Formula; Space group; Case; Method; Remark; Result; measured
trirutile MgTa2O6; -; uniaxial strain ∥ [110]: -0.8%; HSE; -; volume 11 Å3/atom; unstrained MgTa2O6 (P42/mnm): volume 11.38 Å³/atom (diffraction)
MgRh2In; P4/mmm; -; r2SCAN+SOC; -; "electronic density of states near the Fermi level (within about 0.2 eV) 0.335 states/eV per atom; ⟨vF⟩ 6.654 10⁵ m/s"; -
Cu2AgAlS4; I-42m; -; GGA-PBEsol; -; "electronic density of states near the Fermi level (within about 0.2 eV) 0.722 states/eV per atom; G_Hill 15.44 GPa; Hill Young's modulus EH 43.70 GPa; c11 95.19 GPa; c12 85.40 GPa; c13 77.56 GPa"; -
AlAsO4; I4_1/amd; -; DD-RSH-CAM; -; theoretical lowest direct band-gap energy E_dir 6.927 eV; -
Ba2CdTeO6; R-3; biaxial ε∥ = +3.6%, (0001) plane; r²SCAN; -; theoretical lowest direct band-gap energy E_dir 1.728 eV; unstrained Ba2CdTeO6 (I4/m): band gap 3.3 eV (powder, diffuse reflectance)
rhombohedral BaTiO3; R3m; biaxial ε∥ = +3%, (10-10) plane; vdW-DF-C09; -; volume 13 Å3/atom; unstrained BaTiO3 (R3m): volume 12.84 Å³/atom (diffraction)
Sn4HfS4Se6; P3m1; -; rVV10; -; "hole effective mass (harmonic mean over directions) 0.699 m_e; G_Hill 18.87 GPa; Hill Young's modulus EH 48.04 GPa; c11 105.0 GPa; c12 28.94 GPa"; -
VS2; P6_3/mmc; -; r2SCAN+D3(BJ); -; "mass density 3.694 g/cm³; mean nearest-neighbor separation 2.350 angstrom; a 3.195 angstrom; lattice parameter c 23.41 angstrom; average nearest-neighbor distance at the 6-coordinate V site 2.350 angstrom"; -
Ag2Pd2AuSn; P1; -; r²SCAN; -; Pd–neighbour distance averaged over the 12 closest atoms 2.890 angstrom; -
Sr3PBr3; Pm-3m; -; DD-r2SCANH; -; theoretical electronic band gap 3.0 eV; -
Y2CN2O2; P-3m1; biaxial ε∥ = +1.5%, (0001) plane; GGA-PBEsol; -; "energy relative to the unstrained structure 3.843 meV atom⁻¹; half-trace of the in-plane stress tensor (compression negative) 3.106 GPa"; -
NaSbO2; C2/c; -; GGA-PBEsol; doubtful; "mean high-frequency relative permittivity 4.686; direction-averaged n(0) 2.165"; -
InB2AlSb4; R3m; -; GGA-PBEsol; -; E_form 0.4 eV atom⁻¹; -
MgIrAgAl; F-43m; lattice parameters set to MgIrRhAl values; HSE; -; theoretical electronic band gap 0.0 eV; -
Cd2SnS2Se; P3m1; on the lattice of Pb2SnS2Se; HSEsol; doubtful: a control may not isolate what it is meant to, or may not be quite as described; theoretical lowest direct band-gap energy E_dir 0.885 eV; -
Mg2Cd5Se2Te5; R3m; -; GGA-PBEsol; -; E_form -0.6 eV atom⁻¹; -
BaPdHgIn; R3m; -; GGA-PBEsol; -; softest optical mode frequency at q = 0 (negative if unstable) 48.72 cm^-1; -
Pd3Al; I4/mmm; -; SCAN; -; "electronic density of states near the Fermi level (within about 0.2 eV) 0.450 states/eV per atom; ⟨vF⟩ 5.501 10⁵ m/s"; -
FrRb2TaO4; I-42m; -; GGA-PBEsol; without LO-TO splitting; highest phonon wavenumber at q = 0 (without LO–TO splitting) 817 cm^-1; -
RuRhP; F-43m; -; LDA; -; volume 14 Å3/atom; -
In2Ga2PAs3; R3m; at 1 GPa; HLE17; doubtful: the gap is so narrow that the bands may be crossed or inverted; theoretical lowest direct band-gap energy E_dir 0.064 eV; -
GePtO4; I4_1md; -; GGA-PBEsol; -; hole effective mass (harmonic mean over directions) 1.785 m_e; -
Ti2AgGa; Fm-3m; lattice parameters set to Sc2AgGa values; rMS-RPBEl; -; theoretical electronic band gap 0.0 eV; -
full-Heusler MnCo2Ge; -; biaxial ε∥ = -4.5%, (001) plane; HSE; without LO-TO splitting; highest phonon wavenumber at q = 0 (without LO–TO splitting) 300 cm^-1; -